First-principles data

As measured, AlAsO4 (trigonal, P3121) has a refractive index of 1.596 (at 589.6 nm). Within LDA, AlAsO4 in I-4 is found to have a mean clamped-ion dielectric constant of 2.459, a polarization-averaged long-wavelength refractive index of 1.568 and a birefringence Δn (n<sub>e</sub> − n<sub>o</sub>) of 0.010.

When unstrained RbCl (NaCl structure, Fm-3m) is measured, the electronic permittivity is 2.19 (square of refractive index). When unstrained RbCl (rocksalt, Fm-3m) is measured, the refractive index is 1.49 (single crystal). Within PBE+D3, RbCl in Fm-3m, cubic (using the KCl cell parameters) is found to have a mean clamped-ion dielectric constant of 2.524, a polarization-averaged long-wavelength refractive index of 1.589 and a birefringence Δn (n<sub>e</sub> − n<sub>o</sub>) of 0.000.

YScGaN<sub>3</sub> in P3m1, trigonal was studied in PBEsol, where its mean clamped-ion dielectric constant equals 9.863.

Experiment gives unstrained Si3N4 (P63/m) an electronic permittivity of 4. beta-Si3N4 in P63/m (+1.2% biaxial strain in the (0001) plane) was studied in r2SCAN, where its mean clamped-ion dielectric constant equals 4.044.

As measured, ZnSe (F-43m) has an electronic permittivity of 5.9. wurtzite ZnSe in P6<sub>3</sub>mc, hexagonal was studied in PBEsol (remark: doubtful), where its mean clamped-ion dielectric constant equals 7.283.

In the lab, unstrained H4NF (solid, P63mc) shows a refractive index of 1.315 (at 589 nm). Within PBEsol, wurtzite H<sub>4</sub>NF (+1% equibiaxial strain in (0001)) is found to have a mean clamped-ion dielectric constant of 1.827, a polarization-averaged long-wavelength refractive index of 1.352 and a birefringence Δn (n<sub>e</sub> − n<sub>o</sub>) of 0.000.

Within PBE+D3(BJ), BiTeCl in P6<sub>3</sub>mc, hexagonal (-0.8% equibiaxial strain in (0001)) (remark: doubtful) is found to have a mean clamped-ion dielectric constant of 9.483 and a polarization-averaged long-wavelength refractive index of 3.079.

In experiments on unstrained MgO (cubic, Fm-3m), the electronic permittivity is 2.964. In experiments on unstrained MgO (fcc, Fm-3m), the refractive index is 1.736 (at 589 nm). Within LDA, periclase (MgO) (uniaxial strain ∥ [111]: +1%) is found to have a mean clamped-ion dielectric constant of 3.220, a polarization-averaged long-wavelength refractive index of 1.795 and a birefringence Δn (n<sub>e</sub> − n<sub>o</sub>) of 0.005.

In the lab, unstrained GaN (hexagonal, P63mc) shows a refractive index of 2.4. In the lab, unstrained GaN (wurtzite, P63mc) shows an electronic permittivity of 5.35 (high-frequency). wurtzite GaN in P6<sub>3</sub>mc, hexagonal ((0001) plane strained biaxially by +4.5%, remaining dimensions unchanged) was studied in PBE (remark: doubtful), where its mean clamped-ion dielectric constant equals 6.891 and its polarization-averaged long-wavelength refractive index equals 2.625.

In the lab, Al2CO (hexagonal, P63mc) at ambient pressure shows a refractive index of 2.16 (at 589 nm, along c). Al<sub>2</sub>CO in P-6m2, hexagonal (pressure: 6 GPa) was studied in LDA, where its mean clamped-ion dielectric constant equals 5.189, its polarization-averaged long-wavelength refractive index equals 2.278 and its minimum optical phonon frequency ω<sub>min</sub> at the Γ point (imaginary modes negative) equals 319.6 cm-1.

Within PBEsol, InAl<sub>2</sub>P<sub>2</sub>As in Imm2, orthorhombic (using the GaAl<sub>2</sub>P<sub>2</sub>As cell parameters) (remark: doubtful) is found to have a mean clamped-ion dielectric constant of 9.412 and a polarization-averaged long-wavelength refractive index of 3.068.

K<sub>2</sub>PdBr<sub>4</sub> in P4/mmm, tetragonal was studied in PBEsol (remark: doubtful), where its mean clamped-ion dielectric constant equals 3.194 and its polarization-averaged long-wavelength refractive index equals 1.787.

Experimentally, unstrained ZnO (wurtzite, P63mc) has an electronic permittivity of 3.73 (300 K, square of refractive index) and a refractive index of 2.029 (300 K, one of two principal indices). Within PBE, ZnO in P4<sub>2</sub>/mnm, tetragonal (uniaxial [001] strain of +2%, laterally clamped) (remark: doubtful) is found to have a mean clamped-ion dielectric constant of 5.328 and a polarization-averaged long-wavelength refractive index of 2.308.

Within PBEsol, CaCd<sub>2</sub>P<sub>2</sub> in P-3m1, trigonal (uniaxial [11-20] strain of +1.6%, laterally clamped) (remark: doubtful) is found to have a mean clamped-ion dielectric constant of 12.34 and a polarization-averaged long-wavelength refractive index of 3.513.

Measurements on ZnS (wurtzite, P63mc) at ambient pressure find a size of the birefringence of 0.02. Measurements on ZnS (zincblende, F-43m) at ambient pressure find an electronic permittivity of 5. Measurements on ZnS (β, F-43m) at ambient pressure find a refractive index of 2.4. sphalerite (ZnS) (pressure: 6 GPa) was studied in PBE, where its mean clamped-ion dielectric constant equals 5.964, its polarization-averaged long-wavelength refractive index equals 2.442 and its birefringence Δn (n<sub>e</sub> − n<sub>o</sub>) equals 0.000.

As measured, ScN (Fm-3m) has an electronic permittivity of 8.3 (film, spectroscopic ellipsometry) and a refractive index of 2.46. zinc-blende ScN in F-43m, cubic was studied in PBEsol, where its mean clamped-ion dielectric constant equals 6.723, its polarization-averaged long-wavelength refractive index equals 2.593 and its birefringence Δn (n<sub>e</sub> − n<sub>o</sub>) equals 0.000.

Within PBE, MgSnN<sub>2</sub> in P-4m2, tetragonal (remark: doubtful) is found to have a mean clamped-ion dielectric constant of 7.118 and a polarization-averaged long-wavelength refractive index of 2.668.

When unstrained SrTiO3 (cubic perovskite, Pm-3m) is measured, the electronic permittivity is 5.1 (single crystal, ellipsometry). Within LDA, cubic SrTiO<sub>3</sub> (uniaxial strain ∥ [111]: -1.2%) is found to have a mean clamped-ion dielectric constant of 6.386.

Within LDA, hexagonal LiO in P6<sub>3</sub>/mmc, hexagonal (uniaxial strain ∥ [11-20]: +1%) is found to have a mean clamped-ion dielectric constant of 3.202 and a polarization-averaged long-wavelength refractive index of 1.789.

LiTl<sub>2</sub>InF<sub>6</sub> in Fm-3m, cubic (uniaxial strain ∥ [001]: -1%) was studied in r2SCAN, where its mean clamped-ion dielectric constant equals 2.943, its polarization-averaged long-wavelength refractive index equals 1.715 and its birefringence Δn (n<sub>e</sub> − n<sub>o</sub>) equals 0.003.

TiPBr in P3m1, trigonal (-1.5% equibiaxial strain in (0001)) was studied in PBE+D3(BJ) (remark: doubtful), where its mean clamped-ion dielectric constant equals 16.53 and its polarization-averaged long-wavelength refractive index equals 4.066.

Within LDA, Ca<sub>3</sub>S<sub>2</sub>Se in P-6m2, hexagonal is found to have a mean clamped-ion dielectric constant of 5.531, a polarization-averaged long-wavelength refractive index of 2.352 and a birefringence Δn (n<sub>e</sub> − n<sub>o</sub>) of 0.066.

When CuP2 (monoclinic, P21/c) is measured, the electronic permittivity is 10.5 (film, 300 K, spectroscopic ellipsometry). Within PBEsol, CuP<sub>2</sub> in P2<sub>1</sub>/c, monoclinic (uniaxial strain ∥ [010]: +2.4%) (remark: doubtful) is found to have a mean clamped-ion dielectric constant of 17.63 and a polarization-averaged long-wavelength refractive index of 4.199.

Within PBE, CaPdBr<sub>6</sub> in R-3, rhombohedral (remark: doubtful) is found to have a mean clamped-ion dielectric constant of 7.408 and a polarization-averaged long-wavelength refractive index of 2.722.